| Formula | Space group | Case | Theory | Remark | Result | expt. |
|---|---|---|---|---|---|---|
| Eu<sub>2</sub>PBr | R-3m | - | r2SCAN+rVV10 | - | elongation of the crystal's equilibrium form 1; flatness of the equilibrium crystal shape 1.28; Wulff-averaged surface energy 0.63 J/m²; formation energy E<sub>f</sub> of 5 nm NPs -1.671 eV per atom | - |
| cation-first GaSb/AlGa<sub>2</sub>InSb<sub>4</sub> interface with AlGa<sub>2</sub>InSb<sub>4</sub> under +0.9% strain | - | - | PBEsol | - | unsigned barrier strain 2.77 % | - |
| MoS2: monolayer MoS2 with 2 C and 2 H added, and 2 S removed, structure c31b6c | - | - | Our DFT code (PBEsol) | - | energy relative to the initial configuration -0.25 eV | - |
| GaPrO<sub>3</sub> | R-3c | - | PBEsol | - | density 7.44 g/cc | GaPrO3 (perovskite, Pnma): density 7.399 g/cm³ (from unit-cell volume) |
| SnTi<sub>3</sub>LaSb<sub>3</sub> | Fmmm | - | r²SCAN | - | density 6.87 g/cc; formation energy with respect to competing phases 24 meV per atom; atomization energy per atom 4.35 eV per atom; N(E<sub>F</sub>) 0.54 per eV per atom | - |
| Rh<sub>3</sub>Sr<sub>2</sub>Ge | R-3m | (0001) slab | r²SCAN | - | WF 2.18 eV | - |
| Pd<sub>2</sub>YSr | P4/mmm | - | LDA | - | atomic volume 21.8 Å³/atom | - |
| LaSi<sub>2</sub>P<sub>2</sub>N<sub>7</sub> | Pmn2<sub>1</sub> | - | HSE06 | - | calculated minimum vertical gap between the valence and conduction bands 5.16 eV | - |
| Sr2HfZrSb2 | P-4m2 | - | r2SCAN+rVV10 | - | E<sub>f</sub> -0.81 eV per atom | - |
| RaAl3 | Cmcm | - | r²SCAN | - | calculated band gap 0.00 eV | - |
| defect complex formed in monoclinic HfO<sub>2</sub> by removing 1 Hf and inserting 1 F, 3 O and 1 Si (−1 charge state, configuration 612856) | - | - | r²SCAN | - | energy relative to the initial configuration -2.84 eV | - |
| GaTi<sub>2</sub>C MAX phase | P6<sub>3</sub>/mmc | He interstitial | r²SCAN | - | He binding energy (one added atom) -1.90 eV; ΔV<sub>rel</sub>(He_i) 4.6 Å3; change in total magnetic moment of the cell on adding one He atom 0.00 μB | - |
| Pt<sub>2</sub>Y | Fd-3m | (100) slab, alternative termination | PBE | - | surface energy γ 1.62 J/m² | - |
| Ba2OsH6 | Fm-3m | - | HSE06 with spin-orbit coupling | - | valley splitting at the valence band maximum (HSE06) 0.000 meV; offset of the smallest direct gap above the band gap from the HSE06 hybrid functional with spin-orbit interaction 0.31 eV | - |
| AgPdLa<sub>2</sub> | Amm2 | - | PBEsol | - | net spin moment 0.00 μB/atom | - |
| Zr<sub>2</sub>Hf | C2/m | (201) slab | r²SCAN | - | surface energy γ 2.01 J/m² | - |
| Al<sub>2</sub>Zr<sub>5</sub>C<sub>3</sub> | R-3m | - | r²SCAN | - | net spin moment 0.00 μB/atom | - |
| GeHMe(NMe2)2, 100 °C | - | - | B3LYP-D3(BJ) | - | transition-state (TS) energy for the reaction on oxide -0.11 eV; surface reaction energy on oxide -0.62 eV | - |
| InAs–GaAs alloy (47% GaAs) doped with Zn to 10^19.3 cm⁻³ and grown at 500 °C at anion share 0.2 | - | - | Our DFT code (r2SCAN) | in holes, at the solubility limit | log10 of the doping limit in cm⁻³ 19.55 | - |
| WSe2 with 30% WS2, doped with 10^19.7 cm⁻³ Ta, grown at 600 °C with anion share 0.7 | - | - | VASP (PBEsol with hybrid band edges) | - | log10 hole carrier concentration (cm-3) 18.62; dopant supersaturation -0.304 eV | - |
| ZnO doped to 10^15 cm⁻³ with lithium, grown at 950 °C in 10^0 bar of hydrogen with the anion chemical potential a fraction 0.85 of the way from the anion-poor to the anion-rich limit, and subsequently annealed at 950 °C | - | - | HSE (33% exact exchange) defect energies in mass-action equations | hydrogen from H2 or its compound with the anion, whichever gives it the lower chemical potential | electron chemical potential at room temperature 0.468 eV; decimal logarithm of the solubility in atoms per cubic centimetre 19.91; dopant supersaturation -1.11 eV | - |
| Ni<sub>2</sub>Th<sub>2</sub>B<sub>3</sub>C<sub>2</sub> | Cmcm | (100) slab | RPBE | - | carbon adsorption energy calculated with the RPBE functional 1.94 eV; oxygen adsorption energy calculated with the RPBE functional -1.08 eV; carbon adsorption energy minus oxygen adsorption energy calculated with the RPBE functional 3.02 eV | - |
| BeZr<sub>2</sub>As<sub>2</sub> | P-6m2 | - | PBE | - | E<sub>f</sub> -0.85 eV per atom | - |
| boehmite (AlO<sub>2</sub>H) | Cmc2<sub>1</sub> | - | r2SCAN+rVV10 | - | E<sub>ST</sub>(h⁺) 0.68 eV; self-trapped hole level depth 2.90 eV | - |
| Sn<sub>4</sub>Cu<sub>4</sub>Er<sub>3</sub> | Immm | - | r²SCAN | - | E<sub>f</sub> -0.54 eV per atom | - |
| beta-PbO2 | P42/mnm | (101) surface | r2SCAN+rVV10 | - | surface energy γ 1.19 J/m² | - |
| Yb<sub>5</sub>Rb<sub>2</sub>Si<sub>12</sub> | P-4m2 | - | r2SCAN+rVV10 | - | calculated band gap 0.00 eV | - |
| MgPoO3 | Pnma | - | r²SCAN | - | net spin moment 0.00 μB/atom | - |
| Mg<sub>2</sub>KCsF<sub>6</sub> | P4/mmm | - | HSE06 | - | calculated band gap 9.30 eV | - |
| Ga-doped Ge (10^20.07 cm⁻³) grown at 800 °C | - | - | Our DFT code (r2SCAN) | in holes, at the solubility limit | log10 of the doping limit in cm⁻³ 20.88 | - |
| Ni<sub>2</sub>CoMo | I4/mmm | - | r²SCAN | - | atomic volume 11.6 Å³/atom | - |
| Ni2TaGa | Fm-3m | - | r²SCAN | - | atomic volume 13.0 Å³/atom | volume 13.05 Å³/atom (diffraction) |